Calculated properties

formula & space group & experiment & functional & result \\
\hline
Ag1 La2 O4 & I4/mmm, #139 & - & hybrid DFT (HSE06) & volumetric mass density 7.03 g cm⁻³; ΔE vs. competing phases 58 meV atom⁻¹ \\
Br1 I4 Rb5 & P-6m2, #187 & - & the RPA on the volume (on PBEsol's orbitals) & RPA equilibrium volume 46.89 Å3/atom \\
H2 Li1 Ni1 & R-3m, #166 & - & DFT (r2SCAN) & formation energy from the elements -0.21 eV atom⁻¹ \\
B4 Na1 O8 Sm1 & P21212, #18 & - & r2SCAN+rVV10 & G-modulus 38 GPa; Young's modulus (Y) 98 GPa \\
Au1 Ho1 Si1 & P63mc, #186 & - & DFT (PBE) & cell volume per atom 20.4 Å3/atom \\
Al1 Mg1 Na1 O3 & C2/m, #12 & - & hybrid DFT (HSE06) & net magnetic moment μ 0.00 μB per atom \\
Ag4 Ba1 S3 & P4/mmm, #123 & - & r2SCAN+rVV10 & volumetric mass density 6.49 g cm⁻³; ΔE vs. competing phases 52 meV atom⁻¹; crystal binding energy relative to isolated atoms 3.68 eV atom⁻¹ \\
α-lead dioxide & Pbcn, #60 & - & hybrid DFT (HSE06) & computed lowest direct bandgap 0.20 eV \\
Mo1 O6 Te1 Zn1 & P21212, #18 & volume 13.16 Å³/atom (293 K, diffraction) & DFT (r2SCAN) & cell volume per atom 13.2 Å3/atom \\
B2 Hg1 O4 & P21/c, #14 & - & r2SCAN+rVV10 & cell volume per atom 11.9 Å3/atom \\
N1 P1 U2 & P63/mmc, #194 & - & r2SCAN+rVV10 & formation energy from the elements -1.18 eV atom⁻¹ \\
Li1 Nb1 Rh2 & Fm-3m, #225 & - & DFT (PBE) & formation energy from the elements -0.46 eV atom⁻¹ \\